DFT results

Formula & Symmetry & expt. & Theory & Formation energy [eV atom⁻¹] \\
\hline
hexagonal ScS & P6$_3$/mmc & ScS (Fm-3m): formation enthalpy = -413 kJ/mol, or -2.14 eV/atom (powder, 298 K, mass-loss Knudsen effusion) & PBEsol & -1.95 \\
CuHf2Sb3 & P-4m2 & - & PET-OMAD-S (machine-learned potential) & -0.40 \\
monoclinic Ba$_2$ZnO$_2$Br$_2$ & C2/m & - & r2SCAN+D3(BJ)-ATM & -2.50 \\
cubic SrAu$_5$ & F-43m & - & LDA & -0.42 \\